Computed values

* NaBa2Cu3S5 in C2/m: optB86b-vdW lattice constant a 16.424 Å, lattice constant b 5.518 Å, lattice constant c 10.306 Å, cell angle β 98.47 degrees
* antifluorite Na2Se in Fm-3m: DFT (r2SCAN) lattice constant a 6.768 Å [measured: a = 6.809 Å (antifluorite)]
* ThSi in Pnma: vdW-DF2 lattice constant a 7.996 Å, lattice constant b 4.404 Å, lattice constant c 6.047 Å [measured: a = 7.88, b = 4.15, c = 5.89 Å (diffraction, on the paper's own axes)]
* monoclinic Cu2GeS3 in Cc: PBE+D3 lattice constant a 6.403 Å, lattice constant b 11.167 Å, lattice constant c 6.434 Å, cell angle β 109.16 degrees [measured: a = 5.3 Å (on the paper's own axes)]
* Ba3Cr2O8 in R-3m: BLYP lattice constant a 5.903 Å, lattice constant c 21.688 Å [measured: a = 5.741, c = 21.389 Å (298 K, powder X-ray diffraction)]
* calcium magnesium orthosilicate olivine: BEEF-vdW lattice constant a 11.240 Å, lattice constant b 6.447 Å, lattice constant c 4.882 Å [measured: a = 11.11, b = 6.389, c = 4.828 Å (diffraction, on the paper's own axes)]
* BaLa2In2Se7 in Pbam: BEEF-vdW lattice constant a 12.375 Å, lattice constant b 13.187 Å, lattice constant c 4.257 Å
* KV2O4(IO3)3 in Ima2: RPBE (remark: it relaxed far from the starting structure) lattice constant a 13.274 Å, lattice constant b 15.520 Å, lattice constant c 8.941 Å [measured: a = 14.136, b = 10.201, c = 8.064 Å (293 K, diffraction, on the paper's own axes)]